{"compound": "orthorhombic SiPtGe", "space_group": "Pnma, no. 62", "system": "with the lattice vectors of SiCoGe", "method": "PBEsol", "calculated band gap [eV]": 0.00}
{"compound": "tetragonal LiAg2NbSe4", "space_group": "P-42m, no. 111", "method": "DD-r2SCANH", "calculated band gap [eV]": 2.46}
{"compound": "orthorhombic Ni2Pt7", "space_group": "Fmmm, no. 69", "method": "SCAN+rVV10", "calculated band gap [eV]": 0.00}
{"compound": "tetragonal MgLiP", "space_group": "P4/nmm, no. 129", "method": "BEEF-vdW", "calculated band gap [eV]": 0.00, "experiment": "MgLiP (cubic MgAgAs type (C1b, half-Heusler), F-43m): band gap 2.3 eV (powder, 300 K, UV-Vis diffuse reflectance)"}
{"compound": "trigonal Hf2LiNi3Al2", "space_group": "P3m1, no. 156", "system": "with the lattice vectors of Hf2PdNi3Al2", "method": "PBEsol", "calculated band gap [eV]": 0.00}
{"compound": "tetragonal Ir2PbB2", "space_group": "I4/mmm, no. 139", "method": "HSE06", "calculated band gap [eV]": 0.00}
{"compound": "KAlS2", "space_group": "C2", "method": "vdW-DF", "calculated band gap [eV]": 3.40}
{"compound": "tetragonal Gd3S2F4", "space_group": "I4/mmm, no. 139", "system": "+3% [001] uniaxial strain, lateral dimensions fixed", "method": "PBEsol", "calculated band gap [eV]": 0.00}
{"compound": "trigonal V2S3Se", "space_group": "P3m1, no. 156", "system": "with the lattice vectors of Cr2S3Se", "method": "r2SCAN+D3(BJ)", "calculated band gap [eV]": 0.00}
{"compound": "hexagonal U2Co3Si", "space_group": "P63/mmc, no. 194", "method": "HSE06", "calculated band gap [eV]": 0.00}
{"compound": "cubic RbKZnS", "space_group": "F-43m, no. 216", "method": "MS-B86bl", "calculated band gap [eV]": 2.14}
{"compound": "TaW5Mo4", "space_group": "P4/mmm", "system": "+1.5% biaxial strain in the (001) plane", "method": "PBEsol+DMFT", "calculated band gap [eV]": 0.00}
{"compound": "trigonal V4Mo3Ru2", "space_group": "P-3m1, no. 164", "system": "8 GPa", "method": "HSE06", "calculated band gap [eV]": 0.00}
{"compound": "tetragonal CsRbBrI", "space_group": "P4/mmm, no. 123", "system": "-1% axial strain in the [100] direction", "method": "optB88-vdW", "calculated band gap [eV]": 3.72}
{"compound": "orthorhombic Zr3Ti2Si3", "space_group": "Cmcm, no. 63", "method": "r2SCAN", "calculated band gap [eV]": 0.00}
{"compound": "tetragonal Ba2Sc2O5", "space_group": "P4/mmm, no. 123", "system": "9 GPa", "method": "revPBE0", "calculated band gap [eV]": 3.89}
{"compound": "tetragonal Rb2KNbO4", "space_group": "I-42m, no. 121", "method": "AM05", "calculated band gap [eV]": 3.44}
{"compound": "Sn2Te5", "space_group": "C2/m", "method": "M11", "calculated band gap [eV]": 4.59}
{"compound": "tetragonal V3Re5", "space_group": "P4/mmm, no. 123", "method": "r2SCAN", "calculated band gap [eV]": 0.00}
{"compound": "monoclinic C12H8AgN5Se3", "space_group": "C2, no. 5", "method": "HSE06+D3(BJ)", "calculated band gap [eV]": 1.27}
{"compound": "cubic IrCo", "space_group": "Pm-3m, no. 221", "method": "HSE06", "remark": "not the ground state", "calculated band gap [eV]": 0.00}
{"compound": "Hf3NbC2N2", "space_group": "R3m", "method": "HSE06", "calculated band gap [eV]": 0.00}
{"compound": "Mn4FeNi3", "space_group": "Pmmm", "method": "r2SCAN", "calculated band gap [eV]": 0.00}
{"compound": "A7 P", "space_group": "R-3m", "method": "PBEsol+D3(BJ)", "calculated band gap [eV]": 0.00, "experiment": "P (black phosphorus, Cmce): band gap 0.3 eV (direct)"}
{"compound": "monoclinic Hg6Zn4Se2TeS7", "space_group": "Pm, no. 6", "system": "with the lattice vectors of Cd6Zn4Se2TeS7", "method": "PBEsol", "calculated band gap [eV]": 0.00}
{"compound": "tetragonal Hf2Ir3CuSi4", "space_group": "P-4m2, no. 115", "method": "HSEsol", "calculated band gap [eV]": 0.00}
{"compound": "orthorhombic Pd2In", "space_group": "Pnma, no. 62", "method": "r2SCAN", "calculated band gap [eV]": 0.00}
{"compound": "C4H5N3O2", "space_group": "P1", "system": "at 4 GPa", "method": "vdW-DF-cx", "calculated band gap [eV]": 1.99}
{"compound": "CoTe", "space_group": "I-4m2", "method": "HSE06", "calculated band gap [eV]": 0.00}
{"compound": "trigonal SiBi4Se7", "space_group": "P-3m1, no. 164", "method": "PBE0-1/3+SOC", "calculated band gap [eV]": 0.92}
{"compound": "monoclinic In5GaAl2Sb8", "space_group": "Cm, no. 8", "system": "biaxially strained by +3% in the (001) plane, cell otherwise fixed", "method": "PBEsol", "calculated band gap [eV]": 0.00}
{"compound": "tetragonal Sn2HfPbO6", "space_group": "P4mm, no. 99", "method": "QSGW", "calculated band gap [eV]": 3.69}